{"compound": "CdI2-type PtSe₂", "system": "free-standing 2D crystal, 2-layer-thick film", "method": "PBE+D3(BJ)", "cleavage energy [J m⁻²]": 0.7}
{"compound": "ordered Cd₀.₂₅Hg₀.₇₅S", "space_group": "P4̄3m, No. 215", "method": "PBEsol", "atomic volume [A^3/atom]": 25}
{"compound": "monoclinic InGaO3", "space_group": "C2/m", "system": "(001) surface, 17.9 Å film", "method": "r2SCAN", "IP [eV]": 6.7}
{"compound": "BiSb₃Te₆", "space_group": "Cm, No. 8", "system": "neutral bismuth on the tellurium site (site 2 of 6), calculated in a cell of 30 atoms", "method": "PBE+D4", "remark": "doubtful: the average over energy may be far from the value at the Fermi level itself, and can even change the other way", "N(E) within ~0.4 eV of EF [states/eV per atom]": 0.244}
{"compound": "orthorhombic Sb2Se3", "space_group": "Pnma", "system": "sheet, 2 layers", "method": "PBE0@PBE", "calculated minimum vertical band gap [eV]": 1.975, "experimental value": "bulk Sb2Se3 (orthorhombic, Pnma): smallest direct gap 1.17 eV (298 K)"}
{"compound": "NbOSe", "space_group": "P63mc", "system": "sheet, 1 layer", "method": "LDA", "remark": "doubtful", "work function φ [eV]": 5.6}
{"compound": "TaC", "system": "(001) film, about 13 Å thick", "method": "LDA", "work function φ [eV]": 4.1}
{"compound": "Mg₂PBr", "space_group": "Cm, No. 8", "system": "selenium substituting for phosphorus, (112̄0) biaxial strain ε∥ = -3% (ordered-cell indexing), 11.1% Se", "method": "PBE", "unit-cell edge length a [Å]": 7.197, "b lattice parameter [Å]": 4.403, "length of lattice vector c [Å]": 7.330, "mean dopant–neighbour distance over the 4 closest atoms [Å]": 2.598, "change in average atomic volume [%]": 0.684}
{"compound": "rutile VO₂", "system": "neutral oxygen interstitial, 24-atom supercell, O-rich conditions", "method": "PBEsol", "ΔEf [eV]": 2.4}
{"compound": "ordered Sn₀.₅Si₀.₅O₂ (010) surface", "space_group": "Cmmm, No. 65", "system": "12.9 Å thick film", "method": "SevenNet-l3i5 (machine-learned potential)", "specific surface energy [J m⁻²]": 1.1}
{"compound": "La₂YScO₆", "space_group": "R3, No. 146", "method": "PW91", "remark": "doubtful: it includes the strain energy of another functional's geometry", "formation enthalpy [eV per atom]": -3.6}
{"compound": "LuScSi2O7", "space_group": "C2", "method": "PBEsol", "formation enthalpy [eV per atom]": -3.3}
{"compound": "wurtzite GaP", "space_group": "P63mc", "method": "PBEsol+D3(BJ)", "calculated width of the largest electronic gap close to EF [eV]": 1.349, "calculated energy separation between the highest filled and lowest empty states [eV]": 1.349, "experimental value": "GaP (P63mc): band gap 2.19 eV (nanostructure, film, 10 K, photoluminescence excitation)"}
{"compound": "Ag₂CuSn", "space_group": "P2₁/m, No. 11", "method": "SevenNet-0 (machine-learned potential)", "B0 [GPa]": 80}
{"compound": "Ge3N4", "space_group": "I-43d", "system": "C substituting for N, 3.12% C", "method": "PBEsol", "cell spin magnetic moment [μB]": 1, "maximum local spin moment [μB]": 0.394}
{"compound": "Pt2Pd2GeSi", "space_group": "Pmmm", "system": "neutral Pt vacancy, 24-atom cell, from the pure elements", "method": "r2SCAN+rVV10", "remark": "doubtful: it includes the strain energy of another functional's geometry", "ΔEf [eV]": 1.6}
{"compound": "CdTeMoO6", "space_group": "P-421m", "system": "sheet, 2 layers", "method": "HSE06@PBE", "calculated minimum vertical band gap [eV]": 4.724, "experimental value": "bulk CdTeMoO6 (tetragonal, P-421m): band gap 3.59 eV"}
{"compound": "AuIn₄ (100) surface", "space_group": "C2/m, No. 12", "system": "9.2 Å thick film", "method": "PBEsol", "N(E) within ~0.2 eV of EF [states/eV per atom]": 0.435}
{"compound": "NiPdSi₂ (100) surface", "space_group": "Pmn2₁, No. 31", "system": "6.8 Å thick film", "method": "PBEsol", "specific surface energy [J m⁻²]": 1.8}
{"compound": "Mg₂LaTaO₆ (112̄0) surface", "space_group": "R3̄, No. 148", "system": "5.6 Å thick film", "method": "RPBE", "EA [eV]": 2.0}
{"compound": "TaTi₅C₄Si₂", "space_group": "P3m1, No. 156", "system": "gallium substituting for silicon (12-fold site), doped with 25% gallium", "method": "PBE", "N(E) within ~0.4 eV of EF [states/eV per atom]": 0.315}
{"compound": "ordered Hf₀.₅Ti₀.₅Si", "space_group": "R3̄m, No. 166", "system": "vanadium substituting for titanium, 1 in every 8 substituted", "method": "r2SCAN", "N(E) within ~0.4 eV of EF [states/eV per atom]": 0.276}
{"compound": "1T-HfSe2", "space_group": "P-3m1", "system": "sheet, 4 layers", "method": "LDA", "EA [eV]": 5.3}
{"compound": "CuPt-ordered GaP₀.₅As₀.₅", "system": "antimony substituting for arsenic, 1 in every 7 substituted", "method": "PBEsol", "unit-cell edge length a [Å]": 3.946, "length of lattice vector c [Å]": 19.36, "mean dopant–neighbour distance over the 4 closest atoms [Å]": 2.571, "change in average atomic volume [%]": 1.827}